Calculated properties

compound, symmetry, system, method, remark, result, experiment
Co₅Pd, P4/mmm, "biaxial ε∥ = -1.5%, (110) plane", PBEsol, -, lattice constant a 2.541 Å; lattice constant c 10.24 Å; density 10.08 g/cm³; mean distance to the nearest neighbour 2.411 Å; shortest distance from Pd to its first shell of neighbours 2.541 Å; longest distance from Pd to its first shell of neighbours 2.629 Å, -
RuCuAl4, P4/mmm, -, r2SCAN, -, lattice constant a 4.113 Å; lattice constant c 5.778 Å; density 4.631 g/cm³; mean distance to the nearest neighbour 2.510 Å; shortest distance from Al to its first shell of neighbours 2.509 Å; longest distance from Al to its first shell of neighbours 2.517 Å, -
Li₂FeGaF₇, Imma, -, PBE+U, -, lattice constant a 7.402 Å; lattice constant b 10.46 Å; lattice constant c 7.045 Å, -
C6H6IP, P21/m, at 2 GPa, HSE06+D3, -, lattice constant a 7.303 Å; lattice constant b 6.435 Å; lattice constant c 6.938 Å; density 2.406 g/cm³; mean distance to the nearest neighbour 1.245 Å; shortest distance from P to its first shell of neighbours 1.710 Å, -
Cs2Rb2HgSb2, R-3m, +2% biaxial strain in the (0001) plane, HSE06, -, lattice constant a 6.531 Å; lattice constant c 31.42 Å; density 3.781 g/cm³; mean distance to the nearest neighbour 3.363 Å; shortest distance from Sb to its first shell of neighbours 2.671 Å; longest distance from Sb to its first shell of neighbours 2.671 Å, -
PtPd₆Au, P4/mmm, -, r2SCAN, -, lattice constant a 3.945 Å; lattice constant c 7.872 Å; density 13.97 g/cm³; mean distance to the nearest neighbour 2.770 Å, -
Si₂CSn, Pmm2, P = 1.5 GPa, r2SCAN, doubtful, lattice constant a 4.038 Å; lattice constant c 7.343 Å; shortest distance from C to its first shell of neighbours 1.932 Å; change in volume -3.501 %, -
cyclododecasulfur (S), -, P = 1.5 GPa, r2SCAN+D3(BJ), -, lattice constant a 4.408 Å; lattice constant b 8.947 Å; lattice constant c 14.11 Å; density 2.296 g/cm³; mean distance to the nearest neighbour 2.044 Å; shortest distance from S to its first shell of neighbours 2.042 Å, "S (Pnnm): a = 4.725, b = 9.104, c = 14.532 Å (diffraction, on the paper's own axes); S (cyclododecasulfur (S12), orthorhombic, Pnnm) at ambient pressure: density = 2.04 g/cm³ (single crystal)"
SrMoS4, I41/amd, +4.5% biaxial strain in the (001) plane, HSE06, -, lattice constant a 10.04 Å; lattice constant c 7.508 Å; density 2.737 g/cm³; mean distance to the nearest neighbour 2.318 Å; shortest distance from Mo to its first shell of neighbours 2.174 Å; longest distance from Mo to its first shell of neighbours 2.174 Å, -
Ni3P, I-4, -2.4% uniaxial strain along [001], r2SCAN, -, lattice constant a 8.954 Å; lattice constant c 4.221 Å; density 8.128 g/cm³; mean distance to the nearest neighbour 2.205 Å; shortest distance from Ni to its first shell of neighbours 2.192 Å; longest distance from Ni to its first shell of neighbours 2.932 Å, "unstrained Ni3P (I-4): density = 7.66 g/cm³ (X-ray); unstrained Ni3P (Ni3P type, I-4): a = 8.956 Å (XRD)"
C₁₆H₄Cl₄N₄, P-1, P = 6 GPa, HSE06+D3, -, lattice constant a 5.403 Å; lattice constant b 6.076 Å; lattice constant c 9.230 Å; density 2.279 g/cm³; mean distance to the nearest neighbour 1.308 Å; shortest distance from H to its first shell of neighbours 1.076 Å, -
Mg₂Hg₂SSe₃, R3m, under uniaxial strain of -0.75% in the [1-100] direction, HSE06, -, lattice constant a 4.226 Å; lattice constant c 41.51 Å; density 5.548 g/cm³; mean distance to the nearest neighbour 2.565 Å; shortest distance from Se to its first shell of neighbours 2.575 Å; longest distance from Se to its first shell of neighbours 2.668 Å, -
Li₆NiOF₆, I4/mmm, -, PBE+U, -, lattice constant a 2.892 Å; lattice constant c 28.74 Å, -
FeCo3Si2, C2/m, -, PBEsol, -, lattice constant a 6.619 Å; lattice constant b 3.937 Å; lattice constant c 4.859 Å; density 7.585 g/cm³; mean distance to the nearest neighbour 2.307 Å; β of the conventional cell 92.98 °, -
Sr₂Ti₂Sb₂OF₂, I4/mmm, "biaxial ε∥ = +0.75%, (001) plane", r2SCAN, -, lattice constant a 4.129 Å; lattice constant c 20.89 Å; density 5.299 g/cm³; mean distance to the nearest neighbour 2.432 Å; shortest distance from Sr to its first shell of neighbours 2.485 Å; longest distance from Sr to its first shell of neighbours 2.485 Å, unstrained Sr2Ti2Sb2OF2 (I4/mmm): a = 4.109 Å
MgCuZn₂O₄, I-42m, P = 4 GPa, r2SCAN, -, lattice constant a 4.434 Å; lattice constant c 9.327 Å; density 5.119 g/cm³; mean distance to the nearest neighbour 1.951 Å; shortest distance from Cu to its first shell of neighbours 1.963 Å; longest distance from Cu to its first shell of neighbours 1.963 Å, -